{"formula": "In1 S3 Sc1", "sg": "P21/m, no. 11", "case": "free-standing 2D crystal, 1 layer", "xc": "HSE06+D3", "cleaving energy [J/m²]": 0.21}
{"formula": "CoNi4Al3", "sg": "Cmmm", "xc": "PBEsol", "near-Fermi-level density of states (DOS, window half-width ≈ 0.4 eV) [states/eV per atom]": 0.705}
{"formula": "Au1 K3 O2 Rb2 Te1", "sg": "P-4m2, no. 115", "xc": "OFR2", "effective mass of electrons [m₀]": 0.96}
{"formula": "MgSc2Au4In", "sg": "R-3m", "case": "(11-20) surface, 7.0 Å film", "xc": "AM05", "vacuum work function [eV]": 3.78}
{"formula": "chalcopyrite magnesium germanium phosphide", "case": "magnesium-site selenium, 1 in 8", "xc": "r2SCAN", "substitution energy E_sub [eV]": 3.00}
{"formula": "Hf2Ti3Al2C3", "sg": "R3m", "xc": "r2SCAN", "near-Fermi-level density of states (DOS, window half-width ≈ 0.4 eV) [states/eV per atom]": 0.308}
{"formula": "potassium hydride", "sg": "Fm-3m, no. 225", "case": "neutral hydrogen vacancy, 32-atom cell", "xc": "LDA", "calculated largest gap near EF [eV]": 2.201, "calculated ε(lowest unoccupied) − ε(highest occupied) [eV]": 0.129}
{"formula": "yttrium aluminum garnet (YAG)", "case": "yttrium-site scandium, 1 in 12", "xc": "r2SCAN", "substitution energy E_sub [eV]": 0.71}
{"formula": "Co3 Cu1", "sg": "P-6m2, no. 187", "case": "copper-site palladium, 25% Pd", "xc": "BEEF-vdW", "near-Fermi-level density of states (DOS, window half-width ≈ 0.4 eV) [states/eV per atom]": 0.941, "electron spin polarization in an energy window around EF [%]": -65.26, "total magnetic moment per cell [μB]": 19.92, "largest single-site spin moment (m_max) [μB]": 1.760}
{"formula": "Hf4 Pd1 Rh1(010)", "sg": "Cmmm, no. 65", "case": "10.5 Å film", "xc": "HSE06", "near-Fermi-level density of states (DOS, window half-width ≈ 0.2 eV) [states/eV per atom]": 0.917}
{"formula": "tetragonal tungsten trioxide", "sg": "P4/ncc, no. 130", "case": "tungsten-site indium, 1 in 8", "xc": "LDA", "remark": "doubtful: it includes the strain energy of another functional's geometry", "substitution energy E_sub [eV]": 9.73}
{"formula": "V4C3", "sg": "Cmmm", "case": "neutral V vacancy (4-fold site), 28-atom cell, C-rich", "xc": "LDA", "remark": "doubtful: it includes the strain energy of another functional's geometry", "E_form [eV]": 3.34}
{"formula": "Au1 Ta5", "sg": "Cmmm, no. 65", "xc": "HSEsol", "near-Fermi-level density of states (DOS, window half-width ≈ 0.4 eV) [states/eV per atom]": 0.685}
{"formula": "barium metavanadate", "sg": "C2/m, no. 12", "case": "neutral oxygen vacancy (site 2 of 3), 27-atom cell", "xc": "r2SCAN", "total magnetic moment per cell [μB]": 1.999, "largest single-site spin moment (m_max) [μB]": 0.613}
{"formula": "reidite (zirconium silicate)", "sg": "I41/a, no. 88", "case": "silicon-site zinc, 1 in 8", "experiment": "undoped ZrSiO4 (I41/amd): band gap 7.1 eV (estimate from synchrotron-excited luminescence spectra)", "xc": "PBEsol", "calculated largest gap near EF [eV]": 4.000, "calculated ε(lowest unoccupied) − ε(highest occupied) [eV]": 0.000}
{"formula": "S1 Sb1 Sc1 Se2", "sg": "Pm, no. 6", "xc": "PET-OMat-S+D3(BJ) (machine-learned potential)", "volume per atom [Å³ per atom]": 24.6}
{"formula": "Cu3 Mo3 Pt2", "sg": "P-4m2, no. 115", "case": "platinum-site iridium (next to 8 Cu and 4 Mo), 1 in 8", "xc": "r²SCAN+SOC", "remark": "doubtful: it includes the strain energy of another functional's geometry", "substitution energy E_sub [eV]": 0.41}
{"formula": "Pt1 Ta1", "sg": "P4/nmm, no. 129", "case": "neutral tantalum vacancy, 32-atom cell, Pt-rich", "xc": "r²SCAN+SOC", "remark": "doubtful: it includes the strain energy of another functional's geometry", "E_form [eV]": 2.47}
{"formula": "Cu1 Hf4 Zn3(110)", "sg": "P4/mmm, no. 123", "case": "11.4 Å film", "xc": "HSE06", "near-Fermi-level density of states (DOS, window half-width ≈ 0.2 eV) [states/eV per atom]": 0.672}
{"formula": "Co3 Fe1 Ge1(001)", "sg": "Cmcm, no. 63", "case": "7.9 Å film", "xc": "PET-OMat-S (machine-learned potential)", "surface energy [J/m²]": 1.75}
{"formula": "F6 Mo1 V1", "sg": "R-3, no. 148", "xc": "r²SCAN-L", "largest single-site spin moment (m_max) [μB]": 2.523}
{"formula": "barium metatantalate", "sg": "P-31m, no. 162", "xc": "AM05", "remark": "doubtful", "effective mass of electrons [m₀]": 2.01}
{"formula": "F6 Hg1 Li1 Rb1(11-20)", "sg": "P312, no. 149", "case": "8.1 Å film", "xc": "HSE06", "valence band maximum below the vacuum level [eV]": 8.81}
{"formula": "Br2 Cs2 I4 Nb1", "sg": "I4/mmm, no. 139", "case": "niobium-site tantalum, 1 in 4", "xc": "HSE06", "near-Fermi-level density of states (DOS, window half-width ≈ 0.4 eV) [states/eV per atom]": 0.335}
{"formula": "Ba2HfNbO6", "sg": "Fm-3m", "xc": "r2SCAN", "near-Fermi-level density of states (DOS, window half-width ≈ 0.4 eV) [states/eV per atom]": 0.249, "Voigt–Reuss–Hill shear modulus [GPa]": 99.04, "E_VRH [GPa]": 251.2, "elastic stiffness coefficient c11 [GPa]": 342.4, "elastic stiffness coefficient c12 [GPa]": 99.37, "elastic stiffness coefficient c44 [GPa]": 86.36}
{"formula": "Ru2B3", "sg": "P63/mmc", "case": "F substituting for B (6-fold site), 1 in 24", "xc": "HSE06", "substitution energy E_sub [eV]": 3.22}
{"formula": "Ag5 In1 Sr1(100)", "sg": "I-4m2, no. 119", "case": "7.2 Å film", "xc": "PBEsol", "calculated energy gap [eV]": 0.00}
{"formula": "Ca2 Mg1 O3", "sg": "Immm, no. 71", "xc": "HSE06", "unit-cell parameter a [angstrom]": 3.237, "cell length b [angstrom]": 4.675, "c-axis lattice parameter [angstrom]": 9.792, "mass per unit volume [g/cm3]": 3.416, "mean nearest-neighbor separation [angstrom]": 2.242, "shortest interatomic contact [angstrom]": 2.195}
{"formula": "Ag8 Ca1 Zn4", "sg": "C2/m, no. 12", "case": "neutral calcium self-interstitial, 26-atom cell", "xc": "PBEsol", "near-Fermi-level density of states (DOS, window half-width ≈ 0.4 eV) [states/eV per atom]": 0.327}
{"formula": "CuGeO3", "sg": "P21/c", "case": "(010) surface, 13.5 Å film", "xc": "r2SCAN", "E_vac − E_CBM [eV]": 6.16}
{"formula": "ordered BaTe0.75Se0.25", "sg": "Im-3m, no. 229", "xc": "r2SCAN", "effective mass of electrons [m₀]": 0.31}
{"formula": "Au2 I4 Rb1 Tl1(010)", "sg": "I222, no. 23", "case": "12.8 Å film", "xc": "HSE06", "E_vac − E_CBM [eV]": 2.91}